Simulation summary

Formula	Space group	Case	Method	Remark	Result	experimental value
Mg4PbSeTe4	I4/mmm	pressure: 4 GPa	GGA-PBEsol	doubtful	average high-frequency dielectric constant 12.28; directionally averaged long-wavelength refractive index 3.504	-
α-Ga4GeO8	C2/m	-	GGA-PBEsol	-	average high-frequency dielectric constant 3.981; directionally averaged long-wavelength refractive index 1.995	-
beryllium zinc telluride (BeZnTe2)	I-42d	-	GGA-PBEsol	-	average high-frequency dielectric constant 8.271; directionally averaged long-wavelength refractive index 2.876	-
Rb2KTcO4	I-4	at 5 GPa	HLE16	doubtful	average high-frequency dielectric constant 2.836; directionally averaged long-wavelength refractive index 1.684	-
RbP3	I4/mcm	-	r2SCAN+D3(BJ)-ATM	-	average high-frequency dielectric constant 4.775; directionally averaged long-wavelength refractive index 2.185	-
Sc3K3Se2STe3	Cm	+1.6% [100] uniaxial strain	GGA-PBEsol	doubtful	average high-frequency dielectric constant 7.910; directionally averaged long-wavelength refractive index 2.812	-
BiSbIn2O6	R3	-	LDA	-	average high-frequency dielectric constant 5.672; directionally averaged long-wavelength refractive index 2.381; birefringence (ne − no) -0.111	-
β-gallium sesquiselenide	Cc	+0.8% (001) biaxial strain	GGA-PBEsol	doubtful	average high-frequency dielectric constant 8.397; directionally averaged long-wavelength refractive index 2.898	unstrained Ga2Se3 (F-43m): refractive index 2.7 (Wemple-DiDomenico fit to the index from reflectance below the gap); unstrained Ga2Se3 (phase not stated): electronic permittivity 8.9